antiperovskite Mn3SnN (Pm-3m): calculated and measured properties

Net moment
- calculated, r²SCAN: 0 μB/atom
- calculated, HSE06: 2.739 μB/atom
- calculated, HSEsol: 2.705 μB/atom
- calculated, MS0: 2.058 μB/atom
- calculated, PBEsol+SOC: 1.821 μB/atom
- calculated, PBEsol: 0.483 μB/atom
- calculated, WC: 1.861 μB/atom
- calculated, r2SCAN+rVV10: 2.067 μB/atom
- calculated, LDA: 1.4 μB/atom
- expt.: 0.396 μB (saturation moment per atom, perovskite, ferromagnetic, per Mn atom)

Lattice constant a
- calculated, r²SCAN: 4.101 Å
- expt.: 4.059 Å (295 K)
- expt.: 4.06 Å (cubic, 298 K)